Al₂CNb₃ (P4₁32), substitutional rhenium on the niobium site (Re(Nb)), site fraction 1/12
functional: r²SCAN+rVV10
ΔE_sub: 1.10 eV

CrIr₂Mn₃Ti₆ (Amm2)
functional: r²SCAN
crystal density: 8.803 g/cc
average nearest-neighbour interatomic distance: 2.596 Å
cell length a: 6.088 Å
b-axis lattice constant: 4.268 Å
lattice parameter c: 12.90 Å
average bond length from Mn to its 8 closest atoms: 2.617 Å

AsTe₂Y₃ (P3̄m1), neutral tellurium vacancy (V(Te)), supercell of 54 atoms
functional: r²SCAN
electronic DOS in a window of about ±0.4 eV centered on the Fermi energy: 0.470 states/eV per atom

Ge₄Se₂SnTe₃ (R3m), substitutional antimony on the selenium site (Sb(Se)) (site 1 of 2), site fraction 1/8
functional: r²SCAN
ΔE_sub: 0.75 eV

GeN₂SiV₄(112̄0) (P6̄m2), film thickness 5.9 Å
functional: r²SCAN
calculated band-gap energy: 0.00 eV

CoTa(101̄0) (P6₃/mmc), film thickness 12.9 Å
functional: GGA-PBEsol
WF: 4.51 eV

CaCl₂H (P1̄), substitutional tellurium on the chlorine site (Te(Cl)) (site 1 of 2), site fraction 1/20
functional: r²SCAN
net μ_spin per cell: 1 μ_B

hexagonal cadmium telluride
functional: HISS
calculated largest energy gap near the Fermi level: 1.938 eV
calculated occupied-unoccupied gap: 1.938 eV
experiment: CdTe (P63mc): band gap = 1.47 eV (film, UV-Vis absorption)

YAB (Al₃B₄O₁₂Y), substitutional germanium on the boron site (Ge(B)) (site 1 of 2), site fraction 1/8
functional: DD-RSH-CAM
remark: doubtful
calculated largest energy gap near the Fermi level: 4.285 eV
experiment: undoped Al3B4O12Y (R32): optical gap = 7.29 eV (vacuum-ultraviolet transmission cutoff)

Pt4Au (I4/m), (101) surface, 10.0 Å film
functional: optPBE-vdW
remark: doubtful: it includes the strain energy of another functional's geometry
E_surf: 1.87 J m-2

HCdOF (Pmn21), (100) surface, 12.1 Å film
functional: GGA-PBEsol
ionization potential: 6.40 eV

AuCoS₂(010) (P2/c), film thickness 9.9 Å
functional: r²SCAN
average nearest-neighbour interatomic distance: 2.224 Å
vertical distance between the film's topmost and bottommost nuclei: 8.337 Å
shortest interatomic distance: 2.118 Å

germanium diiodide (P6₃mc), freestanding sheet, thickness of 2 layers
functional: rVV10
cleaving energy: 0.29 J m-2

F₄MgPd(010) (Cmmm), film thickness 6.7 Å
functional: r²SCAN
electronic DOS in a window of about ±0.2 eV centered on the Fermi energy: 1.177 states/eV per atom

bismuth dioxide(001) (C2/c), film thickness 14.6 Å
functional: GGA-PBEsol
WF: 6.39 eV

AlBiNbO₈Ta (P2)
functional: GGA-PBEsol
electron band mass: 1.46 m0

Ag₂In(100) (Pnma), film thickness 11.9 Å
functional: GGA-PBEsol
remark: doubtful
electronic DOS in a window of about ±0.2 eV centered on the Fermi energy: 0.372 states/eV per atom

CdI₆Pb₂ (P3̄1m), freestanding sheet, 1L nanosheet
functional: HSE06+D3
calculated minimum direct energy gap: 3.550 eV

SrAg2Te2 (P-3m1)
functional: PET-OMat-S (machine-learned potential)
ΔHf: -0.75 eV/atom

LiO₃Ru(001) (Pnma), film thickness 10.0 Å
functional: r²SCAN+D3(BJ)-ATM
E_surf: 1.19 J m-2

HfN₂Sc(110) (P4/mmm), film thickness 11.2 Å
functional: GGA-PBEsol
WF: 2.20 eV

Y2NiF8 (C2/m), (110) surface, 16.5 Å film
functional: r²SCAN+rVV10
ionization potential: 5.42 eV

CaGeN (P4/nmm), neutral germanium vacancy (V(Ge)), 24-atom supercell, referenced to the pure elements
functional: GGA-PBEsol
E_f: 1.94 eV

Sb₂SnTe₄ (R3̄m), substitutional bismuth on the tin site (Bi(Sn)), site fraction 1/4
functional: r²SCAN+rVV10
ΔE_sub: 0.67 eV